DFT results

| compound | space group | theory | modulus of rigidity (G) [GPa] | Young's modulus [GPa] | measured |
|---|---|---|---|---|---|
| RhPd$_2$Te$_2$Se | Pnma, orthorhombic | DFT (PBEsol) | 20 | 58 | - |
| Rh$_2$Zr | Pnma, orthorhombic | DFT (r2SCAN) | 58 | 158 | - |
| LiSb$_2$Te$_2$ | Cm, monoclinic | r2SCAN+rVV10 | 16 | 40 | - |
| Ba3GaN3 | P63/m | r2SCAN+rVV10 | 25 | 64 | - |
| anti-Ruddlesden-Popper Sr$_4$Sb$_2$O | - | r2SCAN+rVV10 | 32 | 78 | - |
| NaMgTaIr | P4/nmm | DFT (r2SCAN) | 26 | 65 | - |
| paraelectric SbSI | - | r2SCAN+rVV10 | 12 | 31 | - |
| RbSrLaP$_2$O$_8$ | P6$_4$, hexagonal | DFT (PBEsol) | 42 | 109 | - |
| HfO2 | Pbca | DFT (r2SCAN) | 81 | 213 | HfO2 (P21/c): shear modulus 109.2 GPa (powder, sonic resonance at room temperature); HfO2 (phase not stated): Young's modulus 220 GPa |
| InAuPtYb | F$\bar{4}$3m, cubic | DFT (PBEsol) | 26 | 72 | - |
| Li2V7Si4S16 | P1 | r2SCAN+rVV10 | 37 | 94 | - |
| Mo$_2$ZnO$_7$ | Pa$\bar{3}$, cubic | DFT (r2SCAN) | 20 | 48 | - |
| Fe$_2$Ge | P$\bar{3}$m1, trigonal | DFT (r2SCAN) | 72 | 184 | - |
| KGaTi3O8 | P2/m | DFT (r2SCAN) | 46 | 125 | - |
| Cr$_2$KO$_4$ | P2$_1$/m, monoclinic | r2SCAN+U | 40 | 103 | - |
| Bi$_{25}$RhMg$_{24}$Li$_2$Na$_{26}$ | P2, monoclinic | DFT (r2SCAN) | 14 | 36 | - |